- Ni6AlB2 (Immm): DFT-r2SCAN bulk elastic modulus 225 GPa
- Sc5Cu4In (P4/mmm): DFT-r2SCAN bulk elastic modulus 90 GPa
- ZnZr4N2S (P-6m2): DFT-r2SCAN bulk elastic modulus 156 GPa
- LaYMg6 (R-3m): DFT-r2SCAN bulk elastic modulus 40 GPa
- CsRbSiTe3 (C2/m): r2SCAN+rVV10 bulk elastic modulus 13 GPa
- BPN3H9 (P21/c): r2SCAN+rVV10 bulk elastic modulus 11 GPa
- ordered Mg0.25Zn0.75Rh (R-3m): DFT-r2SCAN bulk elastic modulus 175 GPa
- Cu2AuGeTe4 (I-42m): r2SCAN+rVV10 bulk elastic modulus 62 GPa
- C7H9ClN4O4S (P-1): r2SCAN+rVV10 bulk elastic modulus 18 GPa
- La2Pd6Ge (R-3m): DFT-r2SCAN bulk elastic modulus 121 GPa
- Ti4AlC2Bi (P-6m2): DFT-r2SCAN bulk elastic modulus 134 GPa
- C13H11ClO3 (P21): r2SCAN+rVV10 bulk elastic modulus 12 GPa
- Ni2MnGa (I4/mmm): DFT-r2SCAN bulk elastic modulus 166 GPa [observed: Ni2MnGa (Fm-3m): bulk modulus 133 GPa]
- Ca2W2N5 (C2/m): DFT-r2SCAN bulk elastic modulus 133 GPa
- MgIr2Sn2 (P-3m1): DFT-r2SCAN bulk elastic modulus 140 GPa
- ScFe6Al6 (Immm): DFT-r2SCAN bulk elastic modulus 128 GPa
- TiTa6Nb (Amm2): DFT-r2SCAN bulk elastic modulus 178 GPa
- TaRh2Pd (P4/mmm): DFT-r2SCAN bulk elastic modulus 267 GPa
- V2WSi6 (C222): DFT-r2SCAN bulk elastic modulus 201 GPa
- CaIn4 (Imma): DFT-r2SCAN bulk elastic modulus 42 GPa
- ZrAu2Zn6 (C2/m): DFT-r2SCAN bulk elastic modulus 101 GPa
- potassium sodalite (K4Al3Si3O12Cl): DFT-r2SCAN bulk elastic modulus 80 GPa
- sodalite-type Li4Be3(AsO4)3Cl: DFT-r2SCAN bulk elastic modulus 66 GPa
- strontium dialuminate (C2/c): DFT-r2SCAN bulk elastic modulus 114 GPa
- Ba6Pt2As (C2/m): r2SCAN+rVV10 bulk elastic modulus 14 GPa
- Zr5Zn4 (P63/mcm): DFT-r2SCAN bulk elastic modulus 103 GPa
- titanium(IV) telluride (P63mc): r2SCAN+rVV10 bulk elastic modulus 29 GPa [observed: TiTe2 (1T, CdI2-type trigonal, P-3m1): bulk modulus 28.6 GPa (powder, high-pressure synchrotron XRD)]
- Zr6PdZn5 (Immm): DFT-r2SCAN bulk elastic modulus 117 GPa
- Er2NiAs2 (P63/mmc): DFT-r2SCAN bulk elastic modulus 106 GPa
- pseudowollastonite-type strontium metasilicate: DFT-r2SCAN bulk elastic modulus 80 GPa [observed: SrSiO3 (Pm-3m): bulk modulus 211 GPa (diamond-anvil cell P-V data)]
- La3WN5 (I4/mcm): DFT-r2SCAN bulk elastic modulus 128 GPa
- V2Co3Pt3 (Pmmm): DFT-r2SCAN bulk elastic modulus 201 GPa